Calculated properties

According to PET-MAD-S 1.6 (machine-learned potential), monoclinic Ir₃Rb₂CsS₆ (Cm) has a B_0 of 71 GPa.

According to PBEsol, orthorhombic ordered Hf₀.₅Zr₀.₅SnO₄ (Immm) has a CBM effective mass of 0.35 m0.

According to HSE06, 3R-CuLaO₂ (+1.2% (0001) biaxial strain) has a calculated E_g^dir of 3.911 eV, a strain energy E_s of 2.877 meV atom⁻¹ and an average in-plane normal stress (+ tensile, − compressive) of 2.094 GPa.

At the PBEsol level, Nb6RhPt (Pm-3) shows a D(E) averaged from about 0.4 eV below to about 0.4 eV above E_F of 0.988 states/eV per atom, a Hill shear modulus of 89.64 GPa, a Young's modulus (Voigt–Reuss–Hill average) of 237.1 GPa, a largest normal-mode wavenumber at the simulation cell's Brillouin-zone center of 273.0 cm^-1, a mixing enthalpy with respect to Pm3̄n Nb₃Pt and Pm3̄n Nb₃Rh of -2.099 meV atom⁻¹ and a VRH Poisson's ratio of 0.322.

According to vdW-DF2, 2H-SnS2 (P-3m1) has a volume of 26.0 Å3/atom.

At the PBEsol+DMFT level, cubic Bi₃Rh₄Mn₄Sb (P4̄3m) shows a largest local d moment surviving at long times in the paramagnet of 3.911 μB and a largest instantaneous d-electron local moment of 4.008 μB.

According to r2SCAN, cubic TaCrSrBaO₆ (F4̄3m) (P = 8 GPa) (remark: not the ground state) has a net magnetization of 0.30 μB/atom.

According to r2SCAN, tetragonal ordered BeZnS₀.₅Te₁.₅ (P4̄m2) has a cell length a of 4.027 angstrom, a unit-cell edge length c of 11.45 angstrom, a volumetric mass density of 5.039 g/cm^3 and a mean NN distance of 2.438 angstrom.

According to r2SCAN, YLaIrZn (F-43m) has a formation energy of -0.56 eV per atom.

Experiment gives unstrained Bi2S3 (Pnma) a volume of 25.35 Å³/atom (diffraction). At the PET-OMat-S+D3(BJ) (machine-learned potential) level, bismuthinite (Bi₂S₃) (uniaxial strain ∥ [001]: -0.8%) shows a volume of 24.1 Å3/atom.

At the LDA level, cubic ordered IrAl₀.₅Ga₀.₅ (Fm3̄m) shows a volume of 13.4 Å3/atom.

At the WC level, hexagonal Zr₄SbC₂As (P6̄m2) shows a calculated band gap of 0.00 eV.

According to PBEsol, monoclinic ordered CuGaTe₁.₅Se₀.₅ (C2) has a speed of sound (shear waves, polycrystal) of 2.137 km s⁻¹ and a Debye temperature from elastic constants of 241.7 K.

According to PBEsol, triclinic RbSbCl₃F (P1) has a static dielectric constant of 8.6.

At the r2SCAN level, orthorhombic Cu₂Sn₃Al (Fmm2) shows a D(E) averaged from about 0.4 eV below to about 0.4 eV above E_F of 0.350 states/eV per atom, a largest normal-mode wavenumber at the simulation cell's Brillouin-zone center of 178.8 cm^-1 and a mixing enthalpy with respect to I4/mcm Al₂Cu and I4/mcm Sn₂Cu of 66.72 meV atom⁻¹.

At the PBEsol level, orthorhombic SnAgBaSb (Cmcm) shows a volume of 28.9 Å3/atom.